First-principles data

gallium telluride, isolated sheet, +2% uniaxial strain in its plane, at right angles to a shortest lattice vector by PBEsol+D3(BJ) => energy relative to the unstrained structure 2.759 meV per atom, uniaxial stress as force per unit width (positive for tension) 1.219 N/m
Cd2Zn3S4Se in R3m by DFT-PBEsol (remark: without LO-TO splitting) => top zone-centre optical mode 335 cm^-1
Cd3HgSe4 in Pm, No. 6 by PET-OMat-S+D3(BJ) (machine-learned potential) => enthalpy of formation -0.4 eV/atom
disilicon dinitride oxide in Cmc21, No. 36, -3% biaxial strain in the (010) plane by PBE+D3(BJ) => reciprocal of the direction-averaged inverse hole effective mass 1.646 m_e, energy relative to the unstrained structure 19.68 meV per atom, mean in-plane stress σ∥ (positive = tensile) -9.144 GPa
CdSiMoO6 in P312, No. 149 by vdW-DF-C09 => theoretical Eg (direct) 2.032 eV
La2FeAlO6 in P4/mmm, No. 123, at 4 GPa by DFT-PBEsol => near-Fermi-level density of states (DOS, window half-width ≈ 0.2 eV) 0.251 states/eV per atom, spin polarization near the Fermi level -57.80 %
Co7Si4 in P-6m2, spins alternating (11-20) planes by DFT (LDA) (remark: doubtful: it includes the strain energy of another functional's geometry) => ΔE vs. the FM-initialized calculation -0.68 meV per Co atom
L12 LaPb3 in Pm-3m by DFT-PBE => near-Fermi-level density of states (DOS, window half-width ≈ 0.2 eV) 0.643 states/eV per atom, free-carrier plasma energy averaged over all directions 6.347 eV, direction-averaged ρλ 10.62 10⁻¹⁶ Ω m²
B5N4P in R3m, No. 160, -1.5% biaxial strain in the (0001) plane by DFT-PBE => ε⊥ (normal to the (0001) plane) 1.153 %
CrMn2Fe3Ge2 in R3m, No. 160 by DFT-PBE => enthalpy of formation -0.1 eV/atom
GaB2N2P in Amm2 by rVV10 => enthalpy of formation -0.3 eV/atom
Mg14SiBi in Amm2, No. 38 by DFT-PBE => first-shell Mg bond distance (max.) 3.353 Å
half-Heusler LiInSn in F-43m, No. 216 by DFT-PBE (remark: without LO-TO splitting) => top zone-centre optical mode 208 cm^-1
Pt3S2Se4 in Cm, No. 8, +2% uniaxial strain along [001], other dimensions held by DFT (LDA) (remark: doubtful) => near-Fermi-level density of states (DOS, window half-width ≈ 0.2 eV) 0.199 states/eV per atom
ScPb2SbO6 in Fm-3m, +3% biaxial strain in the (001) plane by DFT-PBEsol => theoretical Eg (direct) 2.269 eV
WRh3 in P63/mmc by SevenNet-0 (machine-learned potential) => enthalpy of formation -0.3 eV/atom
HfWO4 in Pc, No. 7 by DFT-PBEsol (remark: doubtful: it includes the strain energy of another functional's geometry) => enthalpy of formation -2.6 eV/atom
Cd4S3Se in P-43m, No. 215, +2% uniaxial strain along [110] by PET-OMAD-S (machine-learned potential) => energy relative to the unstrained structure 1.401 meV per atom, applied uniaxial stress (σ > 0 for tension) 0.898 GPa
Na2VAlO4 in C2/m, No. 12, no spin by DFT-r2SCAN => near-Fermi-level density of states (DOS, window half-width ≈ 0.4 eV) 0.569 states/eV per atom
CoAg in P3m1 by DFT-PBEsol => ħω_p,c 5.454 eV, direction-averaged ρλ 9.330 10⁻¹⁶ Ω m², in-plane ρλ product 7.981 10⁻¹⁶ Ω m², (ρλ)_c 14.09 10⁻¹⁶ Ω m²
Mg2CdZnS4 in P3m1, No. 156 by DFT-PBEsol => Debye temperature from elastic wave velocities 292.1 K
Hf3ZrO8 in P-42m, -3.6% biaxial strain in the (001) plane by DFT (LDA) => average volume per atom 10 A^3/atom
klockmannite copper(II) selenide in P63/mmc, No. 194 by PBE+D3(BJ) => average volume per atom 20 A^3/atom; vs expt.: volume 19.31 Å³/atom (diffraction)
Al3GaAs4 in P-43m, No. 215, -2.25% biaxial strain in the (111) plane, other dimensions held by DFT-PBEsol => energy relative to the unstrained structure 13.76 meV per atom, mean in-plane stress σ∥ (positive = tensile) -4.423 GPa
TiSn3S8 in R-3m, No. 166 by DFT-r2SCAN => reciprocal of the direction-averaged inverse hole effective mass 0.973 m_e
In2GaAlSbAs3 in Cm, No. 8, -4.5% uniaxial strain along [100] by DFT-PBEsol => first-shell Al bond distance (max.) 2.540 Å, mean lateral strain ε_lat 1.238 %
MoSeTe in P-6m2, No. 187 by DFT-PBEsol (remark: doubtful) => reciprocal of the direction-averaged inverse hole effective mass 0.768 m_e
LaB6 in Pm-3m by DFT (LDA) (remark: without LO-TO splitting) => top zone-centre optical mode 1292 cm^-1; vs expt.: highest zone-centre phonon 1258 cm⁻¹ (A1g, highest Raman-active mode, Raman scattering)
CoCu2Al in R-3m, No. 166 by EAM (force field) => Hill-averaged shear modulus GH 27.98 GPa, Young's modulus E in the Hill approximation 75.61 GPa, stiffness matrix element C11 132.5 GPa, stiffness matrix element C12 63.34 GPa, stiffness matrix element C13 48.83 GPa, stiffness matrix element C33 177.8 GPa
TiTaRuCo in Pmmm by PET-OMat-S (machine-learned potential) => Hill-averaged shear modulus GH 71.79 GPa, Young's modulus E in the Hill approximation 193.0 GPa, Poisson's ratio (Hill) 0.344, polycrystalline longitudinal sound velocity 5.259 km s⁻¹, transverse wave speed cT in a polycrystalline solid 2.562 km s⁻¹, Debye temperature from elastic wave velocities 349.4 K
ZrTiN2Br2 in Pmm2, No. 25 by PET-OMAD-S+D3(BJ) (machine-learned potential) => enthalpy of formation -1.7 eV/atom
CsKCr4As4 in C2/m, No. 12, at 3 GPa by PET-OMat-S (machine-learned potential) => average volume per atom 20 A^3/atom